First-principles data

1. Li3FeSe2I2 in P-4m2: r2SCAN+rVV10 theoretical smallest direct band-gap energy E_g,dir 1.22 eV
2. anti-La2O3-type Mg3N2: HSE06 theoretical smallest direct band-gap energy E_g,dir 2.84 eV, theoretical density 2.95 g/cm³, E_compound − E_competing phases 132 meV per atom [observed: Mg3N2 (Ia-3): band gap = 2.8 eV, density = 2.712 g/cm³ (298 K)]
3. cubic Li3La3Sb4 (lithium lanthanum antimonide) in I-43d: HSE06 theoretical smallest direct band-gap energy E_g,dir 0.61 eV
4. KCN in R-3m: HSE06 theoretical smallest direct band-gap energy E_g,dir 6.53 eV, theoretical density 1.80 g/cm³ [observed: KCN (cubic, Fm-3m): density = 1.52 g/cm³]